Zr2TiC2 [C2/m]
functional: r2SCAN meta-GGA
mean atomic volume: 15 Å3/atom

ordered Mg₀.₅Zn₀.₅O (100) [Pna2₁]
functional: r2SCAN meta-GGA
surface energy per unit area: 1.3 J/m^2

AgCuZnSnSe4 [I-4]
functional: r2SCAN meta-GGA
mean atomic volume: 25 Å3/atom

TlBi7Ge6O24 [R3]
functional: r2SCANh
formation enthalpy: -1.5 eV/atom

Ba₃Sc₄O₉ [R3̄]
functional: r2SCAN meta-GGA
calculated Eg: 4.1 eV

Cu₁₃Si₂ [P1̄]
functional: RPBE
RPBE adsorption energy of CH₃: 0.79 eV

CoPt4 [I4/mmm]
functional: r2SCAN meta-GGA
formation enthalpy: -0.1 eV/atom

Li2SnSe3 [Cc], neutral Sn vacancy
functional: r2SCAN+rVV10
change in net magnetic moment per vacancy: 0.00 Bohr magnetons

orthorhombic MgGeN₂ [Pna2₁]
functional: HSE06 hybrid DFT
calculated direct band gap: 4.11 eV
calculated band gap including spin-orbit coupling: 4.11 eV
experiment: MgGeN2 (Pna21): band gap = 4.28 eV (film, optical transmittance)

rock-salt SrO
functional: HSE06 hybrid DFT
formation enthalpy: -2.8 eV/atom
experiment: formation enthalpy = -590.4 kJ/mol (298 K)

Cd₁₆CTe₁₆ [C2], non-spin-polarized
functional: r2SCAN+rVV10
mean atomic volume: 34 Å3/atom

YIn₃N₄ [Cm]
functional: DD-RSH-CAM with spin-orbit coupling
calculated Eg: 1.4 eV

AgIn₂ [Fm3̄m]
functional: r2SCAN meta-GGA
mean atomic volume: 24 Å3/atom
experiment: AgIn2 (I4/mcm): volume = 22.17 Å³/atom (diffraction)

MgGa₂GeN₄ [I4̄2m]
functional: r2SCAN+rVV10
magnetic moment per atom: 0.0 μ_B/atom

GeTe2 [I4/mcm]
functional: r2SCAN+rVV10
mean atomic volume: 28 Å3/atom

FeSi-type OsSi
functional: r2SCAN+rVV10
ρ_calc: 13.57 g/cm³
decomposition energy (negative if stable): -2 meV/atom
E_coh: 7.08 eV/atom
experiment: density = 13.71 g/cm³ (FeSi type)

Na₈Tl₇Ni₈FeF₄₈ (112̄0) [P312]
functional: r2SCAN meta-GGA
surface energy per unit area: 1.1 J/m^2

Sb2Se3 [P21/c]
functional: r2SCAN+rVV10
incompressibility: 20 GPa
experiment: Sb2Se3 (Pnma): bulk modulus = 30 GPa (powder, pressure-volume equation of state)

Co(HCO₂)₂·2H₂O [P2₁/c], V_O×
functional: r2SCAN+U
change in net magnetic moment per vacancy: 0.00 Bohr magnetons

W₂O₅ [Cmmm]
functional: r2SCAN meta-GGA
modulus of rigidity: 87 GPa
E-modulus: 233 GPa

TlBa₁₆Cu₃₁O₃₂ [C2/m], element: Tl
functional: a learned potential, harmonic, on a structure that the potential relaxed and DFT didn't
lowest Γ-point optical phonon frequency from a machine-learned potential (negative if imaginary): -56 cm⁻¹
highest Γ-point phonon frequency without LO-TO splitting (machine-learning potential): 650 cm⁻¹
imaginary soft-mode frequency from an ML potential (most negative value, 0 if none): -56 cm⁻¹
upper limit of the phonon spectrum predicted by an ML potential: 663 cm⁻¹

Rb₂CuF₅ [Pnma]
functional: r2SCAN meta-GGA
modulus of rigidity: 22 GPa
E-modulus: 56 GPa

CrAl15Sb12As4 [R3m]
functional: r2SCAN+rVV10
modulus of rigidity: 27 GPa
E-modulus: 71 GPa

PbPtTe3 [P21/m], no spin
functional: r2SCAN+rVV10
ρ_calc: 9.06 g/cm³
E_coh: 3.58 eV/atom
electronic DOS g(EF): 0.188 per eV per atom